According to PBEsol+U, MnBa2O3 (space group Immm) has a net magnetic moment of 0.60 μB per atom.
In experiments on MnSe2 (P-3m1), the saturation moment per atom is 1.3 μB (monolayer, film, approximate, MBE-grown on GaSe-seeded GaAs). According to hybrid DFT (HSE06), 1T-MnSe2 (ε_biax = +2.25% in the (0001) plane, all other strains zero) has a net magnetic moment of 1.00 μB per atom.
According to hybrid DFT (HSE06), Pd2MnO6 (space group P-31m) has a net magnetic moment of 0.33 μB per atom.
In the lab, MnNi3 (Pm-3m) shows a saturation moment per atom of 1.1 μB (Cu3Au(L1_2) type, ordered, extrapolated to 0 K, highest reported value). At the WC level, L12 MnNi3 (space group Pm-3m) shows a net magnetic moment of 1.14 μB per atom.
According to DFT (PBEsol), Ca5VO6 (space group C2/m) (+1% uniaxial strain along [010]) (remark: not the ground state) has a net magnetic moment of 0.25 μB per atom.
At the HSE12s level, InCuNi2 (space group P4/mmm) (same cell size and shape as Pd2CuIn) shows a net magnetic moment of 0.49 μB per atom.
At the DFT (LDA) level, HfFeS2 (space group P-31m) (remark: not the ground state) shows a net magnetic moment of 0.59 μB per atom.
According to hybrid DFT (HSE06), stannite-type FeCu2GeSe4 has a net magnetic moment of 0.00 μB per atom.
In experiments on Co2AlTi (Fm-3m), the saturation moment per atom is 0.185 μB. At the DFT (r2SCAN) level, Co2AlTi (space group P4/mmm) shows a net magnetic moment of 0.25 μB per atom.
At the r²SCAN+rVV10 level, Hf2VS2Se4 (space group C2) (same cell size and shape as SnHf2S2Se4) shows a net magnetic moment of 0.12 μB per atom.
According to HISS, CuNiCo (space group P4mm) has a net magnetic moment of 0.96 μB per atom.
At the PBEsol+SOC level, Co4In3Ge (space group Pmmm) shows a net magnetic moment of 0.25 μB per atom.
At the hybrid DFT (HSE06) level, ZnAgRuV (space group F-43m) (same cell size and shape as VRuRhZn) shows a net magnetic moment of 0.48 μB per atom.
At the r²SCAN+SOC level, CoNaO2 (space group P4/nmm) (remark: not the ground state) shows a net magnetic moment of 1.00 μB per atom.
According to DFT (PBEsol), MnFe3B2 (space group Fmm2) has a net magnetic moment of 0.90 μB per atom.
At the hybrid DFT (HSE06) level, Co4RhNb (space group F-43m) shows a net magnetic moment of 1.27 μB per atom.
At the DFT (PBEsol) level, TbRu2B2 (space group I4/mmm) (-1% uniaxial strain along [110]) shows a net magnetic moment of 1.23 μB per atom.
According to DFT (r2SCAN), HfCo3Zn2 (space group P4/mmm) has a net magnetic moment of 0.53 μB per atom.
At the SCAN+rVV10 level, VInSbF6 (space group P3) shows a net magnetic moment of 0.33 μB per atom.
According to TASK, Cu2MnI4 (space group I-42m) has a net magnetic moment of 0.00 μB per atom.
At the DFT (LDA) level, Mn2Ni3Co (space group P3m1) shows a net magnetic moment of 0.57 μB per atom.
According to SOGGA, Ag8CuCo (space group Cmmm) (same cell size and shape as CoCuPt8) has a net magnetic moment of 0.13 μB per atom.
At the DFT (r2SCAN) level, CrRbSe2 (space group R3m) shows a net magnetic moment of 0.75 μB per atom.
At the hybrid DFT (HSE06) level, CoAuCu (space group P3m1) shows a net magnetic moment of 0.67 μB per atom.